Task: estimate the PBEsol result for tetragonal Ag2Au3 in P4/m, #83.
Answer: total magnetic moment per atom 0.0 Bohr magnetons per atom

Task: estimate the r2SCAN result for β-V2O(PO4) in I41/amd, #141.
Answer: total magnetic moment per atom 0.6 Bohr magnetons per atom
Experimentally, VP0.5O2.5 (alloy, C2/c) has a saturation moment per atom of 0.0775 μB (2 K, magnetisation).